Ga5Sb3N6As2 (No. 156) | WC (remark: doubtful: it includes the strain energy of another functional's geometry) | formation energy per atom 0.1 eV/atom
Al2ScPd3 (No. 123) | BEEF-vdW (remark: without LO-TO splitting) | highest Γ-point phonon frequency 279 1/cm
Nb2CdC (No. 194) | DFT-HSE06 | formation energy per atom -0.5 eV/atom
TlInCl4Br2 (No. 1) | DFT-r2SCAN | calculated band gap 2.5 eV
Rb2TlSbO4 (Imm2) | r2SCAN+D3(BJ)-ATM | direction-averaged hole mass mh (harmonic mean) 1.231 m_e
TiPt6Pd (No. 123), -2% biaxial strain in the (001) plane | LAK | DOS within ~0.2 eV of EF 0.821 states/eV per atom
Cd2MnI6 (No. 162) | DFT-r2SCAN | highest spin moment of any atom 4.473 μ_B
GaAlIn2NAs3 (No. 25) | DFT-HSE06 | formation energy per atom -0.2 eV/atom
ordered Sr0.5Ca0.5I2 (No. 10), -2% biaxial strain in the (100) plane | r2SCAN+D3(BJ) | cell volume per atom 42 Å3/atom
Ca3HgF8 (No. 221) | PET-MAD-S 1.6 (machine-learned potential) | S-wave velocity of the polycrystalline material 2.754 km s⁻¹ | Debye temperature from elastic constants 383.5 K
BaMg2O3 (No. 71), -1.5% biaxial strain in the (010) plane | DFT-HSE06 | calculated band gap 4.7 eV
ZnCd2S3 (No. 164) | DFT-r2SCAN | lowest zone-center optical phonon frequency (negative if imaginary) 46.38 1/cm
SrPd2Ge2 (No. 139) | DFT-r2SCAN | calculated density 7.438 g/cm^3 | avg. NN distance rNN 2.696 Å | cell length a 4.403 Å | lattice constant c 10.27 Å | average distance from the Pd site to its 4 nearest neighbors 2.524 Å; vs experimental value: a = 4.42, c = 10.104 Å (ThCr2Si2 type, X-ray powder diffraction)
CaLa2Ir (No. 160), at 4 GPa | AM05 | calculated band gap 0.0 eV
HfAuGa (No. 216) | TM | direction-averaged hole mass mh (harmonic mean) 0.709 m_e
FeTaTeSe2 (No. 6) | HSE06+D3(BJ) (remark: not the ground state) | net magnetic moment μ 0.6 Bohr magnetons per atom
CuYTe2 (No. 160) | B3LYP | calculated band gap 1.3 eV; vs experimental value: CuYTe2 (low-temperature trigonal, P-3m1): band gap = 0.6 eV (ceramic)
MgHg2Zn3Te6 (No. 156) | optPBE-vdW | formation energy per atom -0.4 eV/atom
Ba2AlTaO6 (P4/mmm) | PET-OMAD-S (machine-learned potential) | bulk modulus 164 GPa
La2Al3Ga (Pmm2), on the lattice of La2Al3Si | HISS | calculated band gap 0.0 eV
chalcopyrite CuGaTe2, +3% uniaxial strain along [100] | HISS+SOC | calculated Eg (direct) 1.479 eV | strain energy per atom 3.968 meV per atom | uniaxial stress σ (positive in tension) 1.586 GPa; vs experimental value: unstrained CuGaTe2 (chalcopyrite, I-42d): band gap = 1.23 eV
CaOBr (No. 12) | rVV10 (remark: without LO-TO splitting) | highest Γ-point phonon frequency 798 1/cm
NaO (P63/mmc) | DFT-r2SCAN | calculated density 2.669 g/cm^3 | avg. NN distance rNN 1.965 Å | cell length a 3.673 Å | lattice constant c 8.306 Å | avg. 1NN shell distance (O site) 1.558 Å; vs experimental value: NaO (P-62m): density = 2.61 g/cm³
In2Al2PBi3 (No. 160) | GAM | formation energy per atom 0.4 eV/atom